formula	symmetry	system	functional	remark	result	expt.
tetragonal lead tin selenide (Pb4SnSe5)	#139	-	DFT (PBEsol)	-	formation energy -0.52 eV atom⁻¹	-
In5SbSe9	-	2D form	LAK	doubtful: it includes the strain energy of another functional's geometry	formation energy -0.54 eV atom⁻¹	-
Pb3SnO4	P4mm	-	rev-vdW-DF2	-	calculated smallest valence-to-conduction band gap at the same k-point 1.854 eV	-
HfZrN	Pm	-1.5% biaxial strain in the (001) plane	optB88-vdW	-	N(E) within ~0.4 eV of EF 0.486 states/eV per atom	-
Cd4HgTe5	I-4	-1% biaxial strain in the (001) plane	Stillinger-Weber (force field)	-	energy relative to the unstrained structure 1.269 meV/atom; average in-plane stress (tensile positive) -0.609 GPa	-
monoclinic ordered SnTe1.5S0.5	#8	-	r2SCAN+D3(BJ)	-	smallest first-neighbour distance of tellurium 2.884 Å; largest Te–ligand distance in the first coordination shell 3.810 Å	-
orthorhombic magnesium indium aluminum oxide (MgInAlO4)	#74	-	SevenNet-0+D3(BJ) (machine-learned potential)	-	V/N 11.3 Å3/atom	-
cubic PtGe (platinum monogermanide)	#198	-	DFT (PBEsol)	-	N(E) within ~0.2 eV of EF 0.312 states/eV per atom	-
trigonal vanadium niobium nitride (VNbN2)	#156	pressurized to 6 GPa	PBE+SOC	-	N(E) within ~0.2 eV of EF 0.522 states/eV per atom; average electron speed at the Fermi level 2.720 10⁵ m/s	-
triclinic GeSSe	#1	-	PET-OMat-S (machine-learned potential)	-	V/N 27.8 Å3/atom	-
rhombohedral HgZnAsBr	#160	-	MACE-MPA-0 (machine-learned potential)	-	softest optical mode frequency at q = 0 (negative if unstable) -44.98 cm-1	-
Ba3Ti2ZrO9	Cmmm	-2.4% biaxial strain in the (001) plane	DFT (r2SCAN)	-	energy relative to the unstrained structure 19.16 meV/atom; average in-plane stress (tensile positive) -9.679 GPa	-
monoclinic titanium niobium vanadium oxide (Ti2NbVO8)	#12	pressurized to 3 GPa	DFT-LDA	-	N(E) within ~0.4 eV of EF 0.402 states/eV per atom; spin polarization near EF 64.23 %; highest spin moment of any atom 1.181 Bohr magnetons	-
Cd2ZnTe3	I-4m2	at 1 GPa	Stillinger-Weber (force field)	-	V/N 31.3 Å3/atom	-
rhombohedral ordered Ga0.5Al0.5Sb	#160	(0001) biaxial strain, ε = -3%	DFT-LDA	-	calculated smallest valence-to-conduction band gap at the same k-point 0.596 eV	-
cubic Au3Cd intermetallic	#221	-	DFT (PBE)	-	V/N 18.5 Å3/atom	Au3Cd (P4/mmm): volume 17.46 Å³/atom (diffraction)
tetragonal ordered Mg0.5Zn0.5O	#123	(001) biaxial strain, ε = +1%	HSE06@PBE	-	calculated band gap Eg 3.13 eV	Mg0.5Zn0.5O (alloy): band gap 4.5 eV (film, metastable solid solution)
tetragonal Fe2CoNi2 intermetallic	#107	uniaxially strained by -2.4% along [001]	DFT (PBEsol)	-	unit-cell edge length a 2.450 Å; lattice parameter c 17.66 Å; crystal density 9.026 g cm⁻³; mean nearest-neighbour (NN) spacing 2.435 Å; smallest first-neighbour distance of cobalt 2.412 Å; largest Co–ligand distance in the first coordination shell 2.501 Å	-
orthorhombic HgZn3S2Se2	#38	(010) biaxial strain, ε = +1%	WC	-	hole conductivity effective mass (directional harmonic mean) 0.207 mₑ; energy relative to the unstrained structure 1.560 meV/atom; average in-plane stress (tensile positive) 1.045 GPa	-
hexagonal InGaO3	-	pressurized to 6 GPa	DFT (PBEsol)	-	calculated smallest valence-to-conduction band gap at the same k-point 1.995 eV	InGaO3 (β-Ga2O3 type, C2/m) at ambient pressure: band gap 3.3 eV (approximate)
tetragonal Ba2InNbO6 (barium indium niobate)	#123	-	PET-OMAD-S (machine-learned potential)	-	softest optical mode frequency at q = 0 (negative if unstable) -178.9 cm-1	-
tetragonal ordered Ge0.5Si0.5O2	#82	(001) biaxial strain, ε = -3%	CHGNet 0.3.0 (machine-learned potential)	-	energy relative to the unstrained structure 3.037 meV/atom; average in-plane stress (tensile positive) -0.995 GPa	-
monoclinic RuNiGeSi	#4	uniaxially strained by +0.5% along [010]	DFT (PBEsol)	-	unit-cell edge length a 4.625 Å; unit cell dimension b 4.658 Å; lattice parameter c 4.686 Å; crystal density 8.570 g cm⁻³; mean nearest-neighbour (NN) spacing 2.399 Å; smallest first-neighbour distance of silicon 2.402 Å	-
trigonal Pb3SSe2	#164	-	r2SCAN+rVV10	-	N(E) within ~0.2 eV of EF 0.216 states/eV per atom	-